Simulation summary

GGA-PBEsol predicts that a neutral W antisite on the Se site (W_Se) (site 6 of 6) in a sheet of PdZrWSe6 (27-atom cell) has a density of states within about 0.4 eV of the Fermi energy of 0.328 states/eV per atom.

r2SCAN meta-GGA gives a (100)-oriented Sr2Ca2Mg surface (#139) (4.2 Å film) (remark: doubtful) a density of states within about 0.2 eV of the Fermi energy of 1.435 states/eV per atom.

r2SCAN meta-GGA gives a neutral Co antisite on the Ga site (Co_Ga) in Fe3Co3Ga2 (#47) (32-atom cell) a density of states within about 0.4 eV of the Fermi energy of 0.495 states/eV per atom, a spin polarization near the Fermi level of -36.83 %, a cell spin magnetic moment of 51.88 Bohr magnetons and a maximum spin magnetic moment on a single atom of 2.978 Bohr magnetons.

rSCAN gives Pb7S3Se4 (C2/m) a theoretical largest gap near EF of 0.642 eV and a theoretical E_LUMO − E_HOMO of 0.642 eV.

r2SCAN+D3(BJ) predicts that a La substitutional on Y (La_Y) in YRhH6 (#166) (1 in 8) has a substitution energy E_sub of -0.49 eV.

SOGGA gives a (11-20)-oriented Ru5Rh surface (#187) (6.7 Å film) a density of states within about 0.2 eV of the Fermi energy of 1.381 states/eV per atom.

GGA-PBEsol gives the (0001) surface of Fe2Ga3 (P-3m1) (4.9 Å film) a vacuum work function of 4.60 eV.

r2SCAN meta-GGA gives La10Sn4O3 (I4/mmm) a unit-cell parameter a of 5.008 angstrom and a c-axis lattice parameter of 37.25 angstrom.

GGA-PBEsol predicts that a Cl substitutional on Br (Cl_Br) in EuBrI (#62) (1 in 8) has a substitution energy E_sub of -0.40 eV.

r2SCAN+D3(BJ) predicts that a neutral vacancy on the Rh sublattice (V_Rh) in Rh2Cu (#164) (27-atom cell) has a density of states within about 0.4 eV of the Fermi energy of 1.156 states/eV per atom.

PBEsol+SOC gives a Cu substitutional on Zn (Cu_Zn) in NaZnSeH (#166) (1 in 8) a cell spin magnetic moment of 0.923 Bohr magnetons, a maximum spin magnetic moment on a single atom of 0.272 Bohr magnetons and a maximum absolute site-resolved orbital moment m_orb of 0.011 Bohr magnetons.

AM05 predicts that InNbO4 (indium niobate) (#13) has a theoretical largest gap near EF of 3.176 eV and a theoretical E_LUMO − E_HOMO of 3.176 eV.

vdW-DF-C09 predicts that a (001)-oriented NbV2Ga2 surface (#12) (4.8 Å film) has a density of states within about 0.2 eV of the Fermi energy of 0.954 states/eV per atom, a spin polarization near the Fermi level of 46.78 % and a maximum spin magnetic moment on a single atom of 2.233 Bohr magnetons.

HSE06 hybrid DFT predicts that a Hf substitutional on Ti (Hf_Ti) (13-fold site) in Ti6FeIn2 (#189) (1 in 18) has a substitution energy E_sub of 0.05 eV.

HSE06 hybrid DFT predicts that the (100) surface of Ti2Ni2Al (P4/mbm) (10.1 Å film) has a density of states within about 0.2 eV of the Fermi energy of 0.606 states/eV per atom.

HSE06 hybrid DFT predicts that CaV2O6 (calcium metavanadate) (#15) has a formation energy per atom of -2.70 eV atom⁻¹. In the lab, CaV2O6 (C2/m) shows a formation enthalpy of -2329 kJ/mol (298 K, Kubaschewski's thermochemical tables).

HSE06 hybrid DFT predicts that a neutral P antisite on the As site (P_As) (site 1 of 3) in Al7P2As5 (#44) (28-atom cell) has a theoretical largest gap near EF of 2.036 eV and a theoretical E_LUMO − E_HOMO of 2.036 eV.

r2SCAN meta-GGA predicts that Y8O3N (C222) has an average distance from N to its 6 nearest neighbors of 2.403 angstrom.

SOGGA gives a neutral Te antisite on the Se site (Te_Se) in Sc6PTe3Se2 (#12) (36-atom cell) a density of states within about 0.4 eV of the Fermi energy of 0.473 states/eV per atom.

GGA-PBEsol predicts that a neutral vacancy on the Ge sublattice (V_Ge) (site 3 of 3) in La2Rh3ZnGe4 (#115) (30-atom cell, from the pure elements) has an energy of formation of 1.94 eV.

r2SCAN+SOC gives the (101) surface of Ta4Mo (I4/mmm) (9.5 Å film) (remark: doubtful: it includes the strain energy of another functional's geometry) a γ_surf of 3.04 J m⁻².

HSE06 hybrid DFT predicts that ZrHf3TaCo (#44) (remark: doubtful: it includes the strain energy of another functional's geometry) has a formation energy per atom of -0.04 eV atom⁻¹.

r2SCAN meta-GGA predicts that a (110)-oriented Ga2NP surface (#26) (9.1 Å film) has a γ_surf of 0.76 J m⁻².

Stillinger-Weber (force field) gives a (100)-oriented Cd2HgS2Te surface (#119) (10.8 Å film) a γ_surf of 0.68 J m⁻².